First-principles data

Crystal	Symmetry	System	experiment	Functional	Remark	Result
Cu2SiO3	Cmc21	-	-	r²SCAN	-	r2SCAN-BTE phonon thermal conductivity at room temperature, maximised over all directions 4.79 W m-1 K-1
LaY3S6	P2_1/m, No. 11	-	-	r²SCAN+rVV10	-	m*e along the lightest axis 0.45 m0; m*e along the heaviest axis 1.42 m0; energy separation to the next conduction band at the CBM 0.95 eV; smallest splitting between the lowest and next conduction bands near the conduction band minimum 0.61 eV; absolute CBM offset between spin channels 0.00 eV; smallest principal effective mass of holes 0.35 m0
Ba6BiP3	Pmn21	wavelength: 355, thickness: 2000, diameter: 50, bias: 3, gap: HSE06, bands: hse06	-	AMSET (on HSE06's bands)	-	electron mobility (μe) in the PD 60.2 cm²/Vs; photodiode hole mobility μh 0.6 cm²/Vs
KMg2FeAlSi3O12	P1, No. 1	-	-	r²SCAN	-	volume per atom 12.1 Å³ per atom
gamma-B	-	-	band gap = 2.1 eV (near-infrared and optical absorption edge)	r²SCAN	-	computed minimum vertical gap between the valence and conduction bands 1.83 eV
K2Fe2O(BO3)2	P321, No. 150	-	volume = 14.46 Å³/atom (93 K, diffraction)	r²SCAN+U	-	volume per atom 14.7 Å³ per atom
Nb2PdS5	C2/m, No. 12	-	-	r²SCAN	-	volume per atom 19.3 Å³ per atom
A15 Nb3Ge	Pm-3n	-	-	r²SCAN	the magnetic order is undecided	net magnetization 0.13 μB per atom